As measured, Ba2GdInTe5 (Cmc21) has a = 4.501 Å (153 K, X-ray diffraction, on the paper's own axes). At the r2SCANh level, Ba2GdInTe5 (Cmc21) shows a length of lattice vector a of 4.577 Å, a lattice parameter b of 20.571 Å and a length of lattice vector c of 14.288 Å.
As measured, LiTaO3 (R3c) has a = 5.153, c = 13.78 Å (rhombohedral perovskite). According to B3LYP, ferroelectric LiTaO3 (R3c) has a length of lattice vector a of 5.174 Å and a length of lattice vector c of 13.910 Å.